DFT-HSE06 gives tetragonal Ba1 Hf1 Mg1 Se4 (space group P4/nbm, No. 125) a calculated direct band gap of 3.587 eV.
DFT-HSE06 predicts that rhombohedral Be3 Cd1 Se1 Te3 (space group R3m, No. 160) (in the Be3ZnSeTe3 lattice) has a calculated direct band gap of 1.866 eV.
DFT-HSE06 predicts that enargite-type Cu3PS4 (-1.5% equibiaxial strain in (010)) has a calculated direct band gap of 2.459 eV.
RS-DDH+SOC predicts that In3AlP2As2 (space group P3m1) (-3% uniaxial strain along [1-100]) has a calculated direct band gap of 0.851 eV.
DFT-HSE06 gives tetragonal Al1 In1 N5 Sc3 (space group I4mm, No. 107) a calculated direct band gap of 1.435 eV.
HSE12s predicts that tetragonal In2 O5 Se1 Sr3 (space group P4/mmm, No. 123) (in the Ba3In2O5Se lattice) has a calculated direct band gap of 1.193 eV.
DFT-HSE06 predicts that monoclinic Al3 As4 In2 Sb1 (space group Cm, No. 8) has a calculated direct band gap of 1.447 eV.
DD-r²SCANH predicts that monoclinic Be1 Se2 Te3 Zn4 (space group Cm, No. 8) (under an applied pressure of 1 GPa) has a calculated direct band gap of 2.556 eV.
DFT-HSE06 predicts that trigonal H1 Hg1 Sb1 Si1 (space group P3m1, No. 156) has a calculated direct band gap of 2.418 eV.
r²SCANh+SOC gives Cd4BeTe5 (space group R3m) a calculated direct band gap of 1.618 eV.
DFT-PBEsol predicts that YIn4GaN6 (space group C2/m) (remark: doubtful: the gap is so narrow that the bands may be crossed or inverted) has a calculated direct band gap of 0.106 eV.
DD-RSH-CAM gives trigonal Ca1 Cs2 O2 (space group P-3m1, No. 164) a calculated direct band gap of 3.142 eV.
DD-r²SCANH+SOC gives BiGaF6 (space group R-3) (on the lattice of BiInF6) (remark: doubtful: a control may not isolate what it is meant to, or may not be quite as described) a calculated direct band gap of 8.524 eV.
MS-PBEl gives Ba2O2Te (space group C2/m) a calculated direct band gap of 2.116 eV.
DFT-HSE06 gives trigonal Ba3 S2 Te1 (space group P-3m1, No. 164) a calculated direct band gap of 2.594 eV.
mBEEF gives GaSc4N5 (space group Imm2) a calculated direct band gap of 3.073 eV.
optB86b-vdW predicts that SrAl2O4 (space group Pnma) has a calculated direct band gap of 4.547 eV. Experimentally, SrAl2O4 (P21) has a band gap of 6.5 eV.
revPBE0 gives monoclinic Cu1 Se3 Sr1 Y1 (space group P21/m, No. 11) a calculated direct band gap of 2.247 eV.
DD-RSH-CAM gives trigonal O9 Sn1 Sr3 Ti2 (space group P-3m1, No. 164) (uniaxial [11-20] strain of -1.2%) a calculated direct band gap of 5.676 eV.
MN15 gives orthorhombic As4 In5 Sb1 (space group Imm2, No. 44) a calculated direct band gap of 0.794 eV.
HSE06+D3 predicts that GaCl2I (space group C2/m) (at 6 GPa) has a calculated direct band gap of 4.240 eV.
DFT-HSE06 predicts that monoclinic Cl3 Na1 Pb1 (space group Pm, No. 6) has a calculated direct band gap of 4.688 eV.
DFT (LDA) gives tetragonal Be1 Li2 Si1 Te4 (space group I-4, No. 82) a calculated direct band gap of 1.963 eV.
evGW0@PBEsol gives monoclinic Hf1 O8 Pb1 Sr4 (space group P2/m, No. 10) a calculated direct band gap of 3.370 eV.
DFT-HSE06 predicts that rhombohedral Ag1 Br6 Ca2 Li1 (space group R3, No. 146) has a calculated direct band gap of 4.617 eV.
SCAN+rVV10 gives orthorhombic Br1 Cs1 F2 (space group Pnnm, No. 58) a calculated direct band gap of 3.936 eV.
r²SCAN+SOC gives tetragonal F4 Lu1 S4 Sc3 (space group I4mm, No. 107) (+0.75% equibiaxial strain in (110)) a calculated direct band gap of 1.125 eV.
DFT-PBEsol predicts that Cs3TaSe2Po2 (space group Fmm2) has a calculated direct band gap of 1.639 eV.
DFT-HSE06 gives tetragonal Pb1 S4 Sr3 (space group P4/mmm, No. 123) a calculated direct band gap of 1.967 eV.
DFT-HSE06 gives InGa6P7 (space group R3m) a calculated direct band gap of 2.027 eV.
DD-RSH-CAM gives rhombohedral I1 Li4 N1 (space group R-3m, No. 166) a calculated direct band gap of 3.433 eV.
DFT-HSE06 gives monoclinic S1 Sc4 Se5 (space group C2/m, No. 12) (remark: doubtful) a calculated direct band gap of 0.600 eV.